First-principles data

Within DFT (r2SCAN), GaIn₃Al₄N₈ [Cm, No. 8] is found to have a volume of 12.4 Å³/atom.
Zr3Sc3Sn2 [Fmmm] was studied in DFT (PBEsol), where its volume equals 21.5 Å³/atom.
Within rigid-ion Morse (force field), K2NiF4-type Ca₂GeO₄ [I4/mmm, No. 139] is found to have a volume of 11.7 Å³/atom. Experimentally, Ca2GeO4 (Pnma) has a volume of 14.46 Å³/atom (295 K, diffraction).
Ga₂V₃TaC₂ [P3m1, No. 156] was studied in DFT (PBEsol), where its volume equals 12.2 Å³/atom.
MgCaF₄ [C2/c, No. 15] was studied in MACE-MPA-0 (machine-learned potential), where its volume equals 12.9 Å³/atom.
Within DFT (PBEsol), Na2Li2V4SeS7 [Cm] is found to have a volume of 15.2 Å³/atom.
Within DFT (r2SCAN), HgSe [Cm, No. 8] is found to have a volume of 29.7 Å³/atom. As measured, HgSe (F-43m) has a volume of 28.15 Å³/atom (diffraction).
In₂PN [Pmc2₁, No. 26] was studied in DFT (r2SCAN), where its volume equals 20.2 Å³/atom.